Calculated properties

SCAN run on InCa3 (space group Fm-3m), (001) in-plane biaxial strain of -2% finished: DOS near E_F (about ±0.2 eV) = 0.701 states/eV per atom, ⟨v_F⟩ = 4.138 10⁵ m/s
PET-OMat-S (machine-learned potential) run on NiFe (space group Pm-3m), at 5 GPa (remark: without LO-TO splitting) finished: highest-frequency Γ mode without LO–TO splitting = 251 cm⁻¹
GGA-PBEsol run on LiK5Se3 (space group P-62m) finished: atomic volume = 34.4 Å³ per atom
DFT-LDA run on Pb2SnS2Se (space group Imm2), -3% biaxial strain in the (001) plane finished: total energy per atom referenced to zero strain = 17.84 meV atom⁻¹, avg. in-plane stress (+ = tension) = -4.015 GPa
GGA-PBE run on ordered Rb0.5K0.5CaF3 (space group Fm-3m) finished: lowest zone-center optical phonon frequency (negative if imaginary) = -77.24 cm⁻¹, mean high-frequency relative permittivity = 2.074, zero-frequency electronic refractive index (directional average) = 1.440, birefringence n_∥ − n_⊥ relative to the optic axis = 0.000
GGA-PBEsol run on Co3Te4 (space group Fd-3m) finished: largest local magnetic moment (spin contribution) = 0.001 Bohr magnetons
PET-MAD-S 1.6 (machine-learned potential) run on Au3Y3Sb4 (space group I-43d), (001) in-plane biaxial strain of +1.2% finished: atomic volume = 24.6 Å³ per atom [measured: unstrained Au3Y3Sb4 (I-43d): volume 23.66 Å³/atom (diffraction)]
SevenNet-0 (machine-learned potential) run on Ir2PtNiSi4 (space group Pm) finished: lowest zone-center optical phonon frequency (negative if imaginary) = 56.92 cm⁻¹
GGA-PBE run on Al6O (space group R-3m) (remark: doubtful: it includes the strain energy of another functional's geometry) finished: formation enthalpy = -0.43 eV atom⁻¹
MACE-MPA-0 (machine-learned potential) run on hexagonal WN (space group P-6m2), uniaxial strain ∥ [11-20]: +0.75% finished: total energy per atom referenced to zero strain = 0.928 meV atom⁻¹, σ_uniaxial (tensile > 0) = 4.003 GPa
PET-OMat-S (machine-learned potential) run on alpha-Sn (space group Fd-3m), biaxially strained by +1.5% in the (001) plane, cell otherwise fixed finished: total energy per atom referenced to zero strain = 3.326 meV atom⁻¹, avg. in-plane stress (+ = tension) = 0.939 GPa
HSE run on WSeTe, freestanding sheet (remark: doubtful) finished: electron affinity χ = 2.97 eV